Cd2HgZn3S6 (P3m1), neutral Li interstitial, 36-atom cell by hybrid DFT (HSE06) (remark: doubtful: the k-mesh, or the interpolation on it, may be too coarse) -> theoretical largest eigenvalue gap in the neighborhood of the Fermi level 1.831 eV
ZnCdMg₂O₄ (Cm, #8), neutral cadmium antisite on the zinc site, calculated in a cell of 32 atoms by GW (G0W0@PBEsol) -> theoretical largest eigenvalue gap in the neighborhood of the Fermi level 2.341 eV, theoretical energy of the lowest unoccupied state relative to the highest occupied state 2.341 eV
rhombohedral NaN₃, neutral oxygen interstitial defect, calculated in a cell of 32 atoms by hybrid DFT (HSE06) -> theoretical largest eigenvalue gap in the neighborhood of the Fermi level 2.634 eV, theoretical energy of the lowest unoccupied state relative to the highest occupied state 2.634 eV, net spin magnetisation per cell 2 μB, largest local spin magnetic moment μ_spin 0.576 μB
Sb₂SeTe₂ (Pnma, #62) by r²SCANh -> theoretical largest eigenvalue gap in the neighborhood of the Fermi level 0.897 eV, theoretical energy of the lowest unoccupied state relative to the highest occupied state 0.897 eV [measured: Sb2SeTe2 (alloy, R-3m): band gap 0.38 eV (4.2 K, infrared transmission)]